Calculated properties

- Ba2RhTaO6 [P-3m1], (10-10) surface: r2SCAN ionization energy 3.84 eV
- Pt (substrate)/Co3/Ag2 (cap) strained by −1.5%: spin-polarised PBEsol work function 4.72 eV
- Li2PdCl6 [#162]: r2SCAN+rVV10 density 3.13 g/cm³, cohesive energy 2.93 eV/atom
- MnNi6Al [#225]: r2SCAN largest atomic moment 3.48 μB, magnetisation 0.82 T, size of the spin polarisation at Fermi level 22 %; vs experimental value: Mn0.5Al0.5Ni3 (alloy, Pm-3m): saturation moment per atom 0.465 μB (Spontaneous magnetisation extrapolated to 0 K)
- Si: the Si(001) surface with 3 F added, structure 29a366: our DFT code (PBEsol) energy from the start -0.75 eV
- CsMgH3 [#166]: r2SCAN volume 16.6 Å³/atom
- tetragonal Zn3P2: r2SCAN volume 18.3 Å³/atom; vs experimental value: volume 18.59 Å³/atom (diffraction)
- Ba2Mo3RuP4 [#132]: PBE energy of formation -0.69 eV/atom
- CdTe doped to 10^16.75 cm⁻³ with lithium and grown at 1000 °C with the anion chemical potential a fraction 0.2 of the way from the anion-poor to the anion-rich limit: VASP (PBEsol with hybrid band edges) log10 of the holes per cm³ 16.69, acceptor level 0.0498 eV, log10 of the solubility per cm³ 21.42, supersaturation -1.06 eV
- LiBiMgCl6 [#146]: an optimally tuned hybrid with spin-orbit coupling calculated band gap 5.08 eV
- SbOBr [#129]: HSE06 calculated band gap 2.29 eV
- Nd3AlTi3O12 [#1]: HSE06 (remark: 4f levels left out) calculated band gap 3.92 eV
- AsTeI [#186]: vdW-DF3-opt2 density 5.78 g/cm³, energy above competing phases -40 meV/atom
- FeCoP4 [#14]: r2SCAN (remark: the magnetic order is undecided) largest atomic moment 0.75 μB, magnetisation 0.00 T, size of the spin polarisation at Fermi level 0.0 %, lead of parallel spins over the best other order -3 meV per magnetic atom
- VN on 2.1 nm HfO2 and 0.7 nm SiO2, cap plane with 2 Al, oxygen plane with 3 vacant, contact plane with 4 vacant, second plane with 1 O: our DFT code (PBE) threshold voltage 0.392 V, log10 of the gate leakage -5.75 A/cm², channel charge 4.26 10¹²/cm², effective work function 4.60 eV, work of separation 5.92 J/m²
- boron-doped silicon with a dopant concentration of 10^18 cm⁻³, grown at 1200 °C under a hydrogen partial pressure of 10^−2 bar and subsequently annealed at 375 °C: VASP (PBEsol with hybrid band edges) log10 of the holes per cm³ 17.95, acceptor level 0.0274 eV, log10 of the solubility per cm³ 19.95, supersaturation -0.766 eV